Q: What does PW91 give for CoSc2SiN4 in P-6m2?
A: The calculated VBM–CBM gap is 0.00 eV.

In experiments on W0.75Mo0.25S2 (alloy, P63/mmc), the band gap is 2.27 eV (1 layer, 300 K, scanning tunnelling spectroscopy).
Task: estimate the HSE06@PBE result for ordered W0.75Mo0.25S2 in Pmm2.
Answer: calculated VBM–CBM gap 1.31 eV

Q: What does HSE give for a sheet of TiSeTe (on the lattice of MoSeTe)?
A: The calculated VBM–CBM gap is 0.00 eV.

Q: What does GGA-PBEsol give for a 2D form of MoTe2 (molybdenum(IV) telluride)?
A: The calculated VBM–CBM gap is 1.20 eV.

Q: What does r²SCAN give for AlGaSc2N4 in Imm2 (uniaxial strain ε = +1.5% along [010])?
A: The calculated VBM–CBM gap is 1.16 eV.

Task: estimate the HSE result for BAlPSb in P3m1.
Answer: calculated VBM–CBM gap 1.31 eV

Task: estimate the WC result for NaLiO in P4/nmm (-0.8% biaxial strain parallel to (001)).
Answer: calculated VBM–CBM gap 3.27 eV

Task: estimate the GLLB-SC result for a 2D form of ordered In0.5Ga0.5S.
Answer: calculated VBM–CBM gap 3.19 eV

As measured, GeS2 (amorphous) has an optical gap of 3.07 eV (298 K, Tauc gap).
Task: estimate the GW (G0W0@PBE) result for GeS2 (germanium disulphide) in P42/nmc.
Answer: calculated VBM–CBM gap 2.24 eV

Measurements on unstrained BC2N (phase not stated) find a band gap of 2.0 eV.
Task: estimate the HSE06@PBE result for BC2N in Pmm2 (-1.5% biaxial strain parallel to (100)).
Answer: calculated VBM–CBM gap 2.89 eV

Task: estimate the PBE0 result for BAlN2 in P3m1.
Answer: calculated VBM–CBM gap 6.22 eV

Task: estimate the r²SCAN result for AlB7N8 in Imm2 (at 8 GPa).
Answer: calculated VBM–CBM gap 3.37 eV

Task: estimate the HSE06@PBE result for ordered Hf0.75Zr0.25O2 in Amm2.
Answer: calculated VBM–CBM gap 6.34 eV

Task: estimate the B3LYP result for TiZrSr2O6 in P4mm.
Answer: calculated VBM–CBM gap 4.35 eV

Task: estimate the HSE06@PBE result for ZrHfBa2O6 in P4/mmm.
Answer: calculated VBM–CBM gap 5.17 eV

Q: What does HSE06@PBE give for GeSi5 in P2/m (under 3 GPa)?
A: The calculated VBM–CBM gap is 1.04 eV.

Task: estimate the GLLB-SC result for a 2D form of HfS3 (hafnium trisulphide) (in-plane εxx = εyy = +2.4%).
Answer: calculated VBM–CBM gap 2.31 eV

Task: estimate the r2SCAN+rVV10 result for MoTiS4 in P-6m2 (+3% biaxial strain parallel to (0001)).
Answer: calculated VBM–CBM gap 0.00 eV

Q: What does HSE06@PBE give for K2HCl in P4/mbm?
A: The calculated VBM–CBM gap is 4.37 eV.

Task: estimate the GW (G0W0@PBEsol) result for ordered MgSe0.75Te0.25 in P3m1.
Answer: calculated VBM–CBM gap 2.91 eV

Q: What does LDA+U give for ordered Zr0.5Ti0.5Se2 in P-4m2 (remark: doubtful: so small a gap may close between the k-points)?
A: The calculated VBM–CBM gap is 0.10 eV.

Q: What does GGA-PBEsol give for Li4ZrTiSi2O10 in P4mm (+2.4% biaxial strain in the (001) plane, other dimensions held)?
A: The calculated VBM–CBM gap is 3.13 eV.

Task: estimate the RPBE result for Al2Ni in Immm (-0.8% biaxial strain parallel to (001)).
Answer: calculated VBM–CBM gap 0.00 eV

Experimentally, Mg0.5Zn0.5O (alloy) has a band gap of 4.5 eV (film).
Task: estimate the r²SCAN result for ordered Mg0.5Zn0.5O in P3m1 (-1% biaxial strain parallel to (0001)).
Answer: calculated VBM–CBM gap 2.25 eV